At the DFT (PBEsol) level, SnGeSi2O8 (Immm, #71) (+1.5% [001]/[100] shear strain) shows a ⟨dNN⟩ of 1.823 angstrom, a min. Si–1NN distance of 1.785 angstrom and a maximum first-shell Si–neighbour separation r_max of 1.876 angstrom.

According to PET-OMat-S (machine-learned potential), YInSc2N4 (Cmmm, #65) has an incompressibility of 168 GPa.

At the PET-OMat-S (machine-learned potential) level, RuNiCo (Imm2, #44) shows a formation energy of 0.12 eV/atom.

According to DFT (r2SCAN), Zn4Cd2S3Te3 (Cm, #8) (under biaxial strain of +3% in the (001) plane, other dimensions fixed) has an effective mass of electrons of 0.13 mₑ.

At the DFT (r2SCAN) level, VZrN2 (P4/mmm, #123) shows a density of states N(E) averaged over approximately EF ± 0.2 eV of 0.438 states/eV per atom and a mean Fermi velocity ⟨vF⟩ of 4.105 10⁵ m/s.

In experiments on K2Te (Fm-3m), the volume is 45.15 Å³/atom (diffraction). According to MACE-MPA-0 (machine-learned potential), potassium telluride (K2Te) (P63/mmc, #194) has a volume per atom of 38.1 Å³/atom.

At the RPBE level, HgMnPb2O4 (P4/mmm, #123) shows a maximum local spin moment of 2.513 μ_B.

At the DFT (PBEsol) level, TiNb3O8 (Immm) shows a volume per atom of 11.3 Å³/atom.

According to Stillinger-Weber (force field), Hg2SSe (P3m1, #156) (biaxial ε∥ = -2.4%, (0001) plane) has a volume per atom of 25.9 Å³/atom.

According to DFT (PBE), titanium orthosilicate (TiSiO4) (F-43m, #216) has a theoretical bandgap energy of 3.91 eV.

At the PET-OMat-S (machine-learned potential) level, NiPdFe2 (P3m1, #156) (under an applied pressure of 15 GPa) shows a volume per atom of 11.1 Å³/atom.

At the rev-vdW-DF2 level, ZrSi3C2Ge2 (P3m1, #156) shows a formation energy of 0.04 eV/atom.

At the rev-vdW-DF2 level, Ga2AsBr (P-6m2, #187) shows a formation energy of -0.25 eV/atom.

At the vdW-DF level, SnHfSr2O6 (I4/m, #87) shows a theoretical bandgap energy of 3.95 eV.

At the rev-vdW-DF2 level, PHF2 (P212121, #19) (biaxial ε∥ = +1%, (001) plane) shows a strain energy per atom of 0.166 meV/atom and an average in-plane stress (σxx + σyy)/2 (tensile > 0) of 0.234 GPa.

According to DFT (r2SCAN), silver carbonate (Ag2CO3) (P21/m, #11) (-2.4% [010] uniaxial strain) has a strain energy per atom of 2.275 meV/atom and a uniaxial tensile stress (negative in compression) of -2.296 GPa.

At the DFT (LDA) level, VHf (P-6m2, #187) shows a density of states N(E) averaged over approximately EF ± 0.2 eV of 1.641 states/eV per atom, a mean Fermi velocity ⟨vF⟩ of 2.099 10⁵ m/s, an electron spin polarization in an energy window around EF of 37.11 % and a maximum local spin moment of 0.862 μ_B.

According to PBE+D3(BJ), a freestanding sheet of BiSbTe3 has an effective mass of electrons of 0.10 mₑ.

At the DFT (PBE) level, Au (Im-3m) shows a density of states N(E) averaged over approximately EF ± 0.2 eV of 0.294 states/eV per atom, a mean Fermi velocity ⟨vF⟩ of 13.67 10⁵ m/s and a total energy with respect to the face-centered cubic phase of 23.15 meV/atom.

Experimentally, LaScO3 (Pnma) has a band gap of 6.0 eV (onset of optical conductivity). At the GW (G0W0@PBE) level, lanthanum scandate (LaScO3) (P3m1, #156) shows a theoretical bandgap energy of 5.36 eV.

According to DFT (PBEsol), CdZnO2 (R-3m) has a density of states N(E) averaged over approximately EF ± 0.2 eV of 0.155 states/eV per atom.

According to DFT (PBEsol), CuPt-ordered GaAlAs2 (R3m) (+1.2% uniaxial strain along [0001]) has a volume per atom of 23.2 Å³/atom.

According to DFT (PBEsol), a freestanding sheet of SnZrHf2Se8 (strained +0.5% along both in-plane axes) has a strain energy per atom of 0.445 meV/atom and an avg. in-plane σ2D (tension > 0) of 0.386 N/m.

According to r²SCAN+rVV10, L12 In3Sc has a νH of 0.320, a longitudinal wave speed cL in a polycrystal of 3.799 km s⁻¹, a polycrystalline transverse sound velocity of 1.955 km s⁻¹ and an elastic Debye temperature θD of 231.1 K.